Crystal	Space group	Method	Remark	Calculated band-gap energy [eV]	experiment
Mg7O16V9	P-1	HSE06	-	2.9	-
Ag3Ca3F18La2Y	P3	PBE0	-	6.1	-
Cl3La3N2	Cmcm	HSE06	-	3.0	-
spinel MgSc2Se4	Fd-3m	HSE06	-	2.0	optical gap 2.3 eV (a weak edge, below a stronger one near 2.8 eV, at 295 K, from a Tauc plot of absorption, on a powder)
Ca12Fe8Zr7TiSi4O48	P-1	r²SCAN+U	-	3.1	-
C2HfN4	Pbcn	r²SCAN+rVV10	-	3.3	-
Ga2Se6Zn3	R3	HSE06	-	2.2	-
ScMnPt2	I4/mmm	r2SCAN	-	0.0	-
OSSr2	P4/nmm	HSE06	-	3.8	-
CaSc2O4	Pnma	DD-r²SCANH	-	6.2	-
BrO3TbTi	C2/m	HSE06	4f levels left out	4.4	-
PtSe32Te7	P1	HSE06	-	0.8	-